{"formula": "TaHf2LuO8", "sg": "Fmm2, No. 42", "xc": "DFT-r2SCAN", "density [g/cm³]": 10.14, "energy above competing phases [meV/atom]": 44, "cohesive energy [eV/atom]": 7.60}
{"formula": "Mn2CuF6", "sg": "P2_1/c, No. 14", "xc": "r2SCAN+U", "bulk modulus [GPa]": 92}
{"formula": "In9Co2Na", "sg": "P6/mmm, No. 191", "xc": "DFT-r2SCAN", "remark": "the magnetic order is undecided", "largest atomic moment [μB]": 0.65, "magnetisation [T]": 0.00, "size of the spin polarisation at Fermi level [%]": 0.0, "lead of parallel spins over the best other order [meV per magnetic atom]": -4}
{"formula": "ZnFe2As2O10H2", "sg": "P2_1/c, No. 14", "xc": "r2SCAN+U", "largest atomic moment [μB]": 3.96, "magnetisation [T]": 0.00, "lead of parallel spins over the best other order [meV per magnetic atom]": -44}
{"formula": "ThIr2B2", "sg": "Fddd", "xc": "DFT-PBEsol", "energy of formation [eV per atom]": -0.72}
{"formula": "CdLi2SiO4", "sg": "Pmn2_1, No. 31", "xc": "TASK", "theoretical band gap [eV]": 4.69}
{"formula": "ReFeSiO7", "sg": "R3, No. 146", "xc": "r2SCAN+U", "volume [Å³ per atom]": 16.7}
{"formula": "AuBr", "sg": "Cmcm, No. 63", "case": "gap: HSE06, wavelength: 589, thickness: 500", "xc": "an independent-particle absorption spectrum (r2SCAN+D4, shifted to HSE06's gap)", "theoretical height of the onset of absorption above the band gap [eV]": 0.65, "spread of the onset of absorption between polarisations [eV]": 0.83, "absorption coefficient at 589 nm [per μm]": 0.00, "limiting solar efficiency of a film 500 nm thick [%]": 1.5, "refractive index at 589 nm": 2.32, "birefringence at 589 nm": 0.585}
{"formula": "rutile-type ReO2", "xc": "DFT-PBE", "shear modulus [GPa]": 131, "Young's modulus [GPa]": 343}
{"formula": "SrNa2AsH", "sg": "P4/mbm, No. 127", "xc": "an optimally tuned hybrid with spin-orbit coupling", "theoretical band gap [eV]": 1.21}
{"formula": "Al9Y3Li2", "sg": "Immm, No. 71", "xc": "DFT-PBE", "volume [Å³ per atom]": 19.3}
{"formula": "HgLa3N", "sg": "Pm-3m, No. 221", "xc": "r2SCAN, harmonic", "lowest optical phonon at Γ (negative if imaginary) by r2SCAN [cm⁻¹]": 43, "highest phonon at Γ without the LO shift by r2SCAN [cm⁻¹]": 292, "lowest phonon among the waves that double the cell (negative if imaginary) by r2SCAN [cm⁻¹]": -45, "most imaginary phonon (negative, or 0 if there is none) by r2SCAN [cm⁻¹]": -45, "top of the phonon spectrum by r2SCAN [cm⁻¹]": 360}
{"formula": "PdBiO3", "sg": "Cmcm, No. 63", "xc": "r2SCAN+rVV10", "largest atomic moment [μB]": 0.49, "magnetisation [T]": 0.00, "size of the spin polarisation at Fermi level [%]": 0.0, "lead of parallel spins over the best other order [meV per magnetic atom]": -18}
{"formula": "NaTl2IrF6", "sg": "Fm-3m", "xc": "DFT-r2SCAN", "net moment [μB per atom]": 0.00}
{"formula": "Lu2CaO4", "sg": "Fd-3m, No. 227", "case": "gap: HSE06, wavelength: 589, thickness: 500", "xc": "r2SCAN with independent particles and HSE06's gap", "electronic permittivity by independent particles": 3.45}
{"formula": "Sn2Cs2O3", "sg": "I2_13, No. 199", "xc": "DFT-PBE", "volume [Å³ per atom]": 27.5, "lab value": "Sn2Cs2O3 (Pnma): volume = 26.63 Å³/atom (diffraction)"}